Calculated properties

Within r2SCAN, YPd2Ag3 [P6/mmm] is found to have a permittivity at 633 nm (ε1) of -4.1 and a permittivity at 633 nm (ε2) of 8.9.
Within r2SCAN, intermetallic Pt$_{13}$Zn$_3$ [Amm2, orthorhombic] is found to have a mean Bader charge (Pt) of -0.18 e and a mean Bader charge (Zn) of 0.77 e.
Within r2SCAN, titanium tin oxide (Ti$_4$SnO$_{10}$) [P$\bar{1}$, triclinic] is found to have an elastic constant (C24) of -48.9 GPa, an elastic constant (C25) of -1.7 GPa, an elastic constant (C26) of -17.5 GPa, an elastic constant (C34) of -42.3 GPa, an elastic constant (C35) of -14.5 GPa and an elastic constant (C36) of -10.9 GPa.
Within r2SCAN, lanthanum lead selenide (La$_5$Pb$_3$Se) [P6$_3$/mcm, hexagonal] is found to have a bulk modulus of 53 GPa.
Within r2SCAN, intermetallic Y$_3$Mg$_3$Rh$_2$Ga [P$\bar{6}$2m, hexagonal] is found to have a reflectance (450 nm) of 59 %, a reflectance (550 nm) of 59 %, a reflectance (633 nm) of 58 % and a reflectance (650 nm) of 59 %.
Experimentally, SbZn (Pbca) has a band gap of 0.5 eV. orthorhombic SbZn [Pbca, orthorhombic] was studied in r2SCAN, where its calculated band gap equals 0.36 eV.
Within r2SCAN+SOC, BiIO$_2$Yb [P2$_1$/m, monoclinic] is found to have a r2SCAN gap with the coupling of 0.00 eV.
C$_3$H$_5$LiO$_2$ [P2$_1$/c, monoclinic] was studied in r2SCAN+rVV10, where its bulk modulus equals 14 GPa.
Within r2SCAN, intermetallic Ti$_3$Rh$_4$Sn [Pmma, orthorhombic] is found to have a field gradient Vzz (Sn) of -1.95 ×10²¹ V/m² and a field gradient's asymmetry (Sn) of 0.82.
lanthanum cobalt aluminum silicide (LaCoAl$_4$Si$_2$) [P4/mmm, tetragonal] was studied in r2SCAN, where its volume equals 17.4 Å³/atom.
Within r2SCAN, P$_2$Sc$_6$Se$_3$Zn [C2/m, monoclinic] is found to have an interband ε2 (0.5 eV) of 53, an interband ε2 (0.75 eV) of 30, an interband ε2 (1 eV) of 23, an interband ε2 (1.25 eV) of 16, an interband ε2 (1.5 eV) of 11 and an interband ε2 (2 eV) of 7.2.
Pt2SnSi [Pmmn] was studied in r2SCAN, where its interband ε2 (0.5 eV) equals 53, its interband ε2 (0.75 eV) equals 36, its interband ε2 (1 eV) equals 27, its interband ε2 (1.25 eV) equals 19, its interband ε2 (1.5 eV) equals 17 and its interband ε2 (2 eV) equals 15.